Simulation summary

Within GGA-PBE, InGaAsSb (P3m1) (under biaxial strain of +0.5% in the (0001) plane) is found to have a lattice constant a of 4.393 Å, a c of 7.247 Å, a density of 5.227 g/cc, a ⟨dNN⟩ of 2.662 Å, a minimum first-shell distance around Sb of 2.700 Å and a longest Sb bond length in the first coordination shell of 2.786 Å. Within r²SCAN, Ga3Al3NSb5 (Pmm2) is found to have a DOS within ~0.4 eV of EF of 0.107 states/eV per atom. Within GGA-PBEsol, AlPSe4 (I222) (remark: doubtful: it includes the strain energy of another functional's geometry) is found to have a formation enthalpy of -0.31 eV atom⁻¹. Within DFT-LDA, Ge2BiScO5 (P3m1) is found to have a computed band-gap energy of 0.00 eV. YScInN3 (C2/m) (71% unlike-species pairs, C2/m ordering) was studied in PET-OMAD-S (machine-learned potential), where its cell volume per atom equals 12.7 Å³ per atom. A 2D sheet of SnCdSe2 was studied in vdW-DF-cx (remark: doubtful), where its CBM depth below vacuum equals 4.07 eV. Within MACE-MPA-0 (machine-learned potential), WNi2Al (Fm-3m) is found to have a formation enthalpy of -0.12 eV atom⁻¹. TiTa2NbN4 (P2/m) (1.5 GPa) was studied in GGA-PBE, where its cell volume per atom equals 10.4 Å³ per atom. YInN2 (R-3m) was studied in MACE-MPA-0 (machine-learned potential) (remark: without LO-TO splitting), where its top zone-centre optical mode equals 471 1/cm. Within rSCAN, Hf3Ir (P63/mmc) (at 5 GPa) is found to have a cell volume per atom of 18.6 Å³ per atom. Within GGA-PBEsol, Ti2Nb3CrN6 (P3m1) (-2% strain applied along the [11-20] axis) is found to have a lattice constant a of 3.015 Å, a c of 14.94 Å, a density of 7.298 g/cc, a ⟨dNN⟩ of 2.106 Å, a minimum first-shell distance around Cr of 2.042 Å and a longest Cr bond length in the first coordination shell of 2.072 Å. Within r²SCAN, HfNb2GeO8 (Cm) (remark: doubtful) is found to have a CBM effective mass of 1.00 m0. Li2SrGa2 (I4/mmm) (+1% biaxial strain in the (001) plane) was studied in SCAN, where its DOS within ~0.2 eV of EF equals 0.295 states/eV per atom, its E_strain equals 0.630 meV atom⁻¹ and its average in-plane stress (σxx + σyy)/2 (tensile > 0) equals 0.595 GPa. Within PET-OMat-S (machine-learned potential), Al4NP2As (R3m) is found to have a shear modulus (VRH average) of 38.82 GPa, an aggregate Young's modulus Y (VRH) of 101.2 GPa, an elastic tensor component C11 of 130.3 GPa, an elastic tensor component C12 of 66.22 GPa, an elastic tensor component C13 of 47.87 GPa and an elastic tensor component C33 of 194.0 GPa. Within GGA-PBEsol, GaAlB2N4 (Cm) (under biaxial strain of +2.4% in the (001) plane) is found to have a longest N bond length in the first coordination shell of 1.856 Å and a strain along the (001) plane normal of -1.272 %. FeSb3 (Im-3) (-1.6% strain applied along the [111] axis) was studied in GGA-PBE, where its lattice constant a equals 9.165 Å, its density equals 7.268 g/cc, its ⟨dNN⟩ equals 2.544 Å, its minimum first-shell distance around Sb equals 2.541 Å, its longest Sb bond length in the first coordination shell equals 2.556 Å and its average Poisson strain equals 0.507 %. As measured, unstrained FeSb3 (skutterudite, Im-3) has a = 9.212 Å. HfMoTiO6 (P3m1) was studied in MACE-MPA-0 (machine-learned potential) (remark: without LO-TO splitting), where its top zone-centre optical mode equals 554 1/cm. Within DFT-LDA, AuAg3 (Cmmm) is found to have a cell volume per atom of 16.2 Å³ per atom. Within PBE0@PBE, corundum-type In2O3 (+1.5% strain applied along the [0001] axis) is found to have a computed minimum vertical band gap of 3.359 eV. When unstrained In2O3 (Ia-3) is measured, the optical gap is 3.7 eV (roughly, the onset of strong absorption, above a weak onset, at an unstated temperature). ordered Nb0.5Ta0.5C (P4/mmm) was studied in PW91 (remark: without LO-TO splitting), where its top zone-centre optical mode equals 610 1/cm. Mn4Se3Te (Pmm2) was studied in r²SCAN, where its net magnetization equals 0.00 μB per atom. Within GGA-PBE, Pb3SnTi2O9 (P4/mmm) (remark: doubtful) is found to have a hole effective mass mh* harmonically averaged over directions of 1.602 m0. IrAg (Cmmm) was studied in r²SCAN, where its DOS within ~0.2 eV of EF equals 1.052 states/eV per atom and its mean magnitude of the group velocity on the Fermi surface equals 3.819 10⁵ m/s. Within GGA-PBE, TiSi3O8 (C2/m) (+2.25% biaxial (010) strain at constant perpendicular cell length) is found to have a ⟨dNN⟩ of 1.806 Å, a minimum first-shell distance around Ti of 1.927 Å and a longest Ti bond length in the first coordination shell of 2.039 Å. InGaP2 (P3m1) was studied in GGA-PBEsol, where its formation enthalpy equals -0.27 eV atom⁻¹. Within PBE+U, Cs2TlFeF6 (Fm-3m) is found to have a largest atomic spin magnetic moment of 4.410 Bohr magnetons. TiRuAl2 (Fm-3m) (4.5 GPa) was studied in GGA-PBEsol (remark: doubtful), where its net magnetization equals 0.10 μB per atom. Within DFT-LDA, NbW2CN2 (P-6m2) (+2.4% strain applied along the [0001] axis) is found to have a DOS within ~0.2 eV of EF of 0.305 states/eV per atom, an E_strain of 13.42 meV atom⁻¹ and a uniaxial stress (tension positive) of 17.69 GPa. ordered AlP0.75As0.25 (Amm2) was studied in LDA (VWN), where its computed band-gap energy equals 1.21 eV. Within rev-vdW-DF2, 1T-NbSe2 (P-3m1) (remark: without LO-TO splitting) is found to have a top zone-centre optical mode of 300 1/cm. Within GGA-PBE, a 2D sheet of WTaS3Se is found to have a ⟨dNN⟩ of 2.459 Å, a separation of the outermost nuclei along the surface normal of 3.281 Å, a lattice constant a of 3.305 Å, a cell parameter along the b axis of 5.734 Å and a mean distance between the tantalum site and the 6 closest atoms of 2.506 Å. C3Si (P3m1) (strained +1.2% in shear between [0001] and [1-100]) was studied in PET-MAD-S 1.6 (machine-learned potential), where its E_strain equals 0.896 meV atom⁻¹ and its shear stress equals 2.842 GPa.